MoTeSe in P-3m1 | Boltzmann equation in r2SCAN+rVV10 | share of the lattice thermal conductivity that is tunnelling between modes at 300 K by the Boltzmann equation in r2SCAN 0.15 % | mean width of the phonons, as a share of their frequency, at 300 K by the Boltzmann equation in r2SCAN 0.40 %
Ta3Mn2 in I4/mmm, double counting: fixed, bands: r2scan, kelvin: 600 | r2SCAN+DMFT at 600 K with a fixed double counting | resistivity's change with a tenth of the assumed scattering rate 89 %
AcIr3Ga2 in P6/mmm | r²SCAN | bulk modulus 175 GPa
K3Mo2Br9 in P63/m | r2SCAN+U+rVV10 | calculated band gap 3.1 eV
Fe4Al3 in I4/mmm | r²SCAN | formation energy -0.2 eV per atom
Ra3Sc4O9 in R-3m | r²SCAN | formation energy -3.4 eV per atom
Sb2Te3 in C2/m | optB86b-vdW | volume 32 Å³ per atom [lab value: Sb2Te3 (R-3m): volume = 31.24 Å³/atom (diffraction)]
pyrophanite (MnTiO3) in R-3 | r2SCAN+U with independent particles and r2SCAN+U's gap, at long wavelengths | long-wave birefringence by independent particles 0.129 | long-wave refractive index by independent particles 2.38 [lab value: size of the birefringence = 0.27 (pyrophanite, at 589 nm), refractive index = 2.481 (pyrophanite, at 589 nm, in the basal plane)]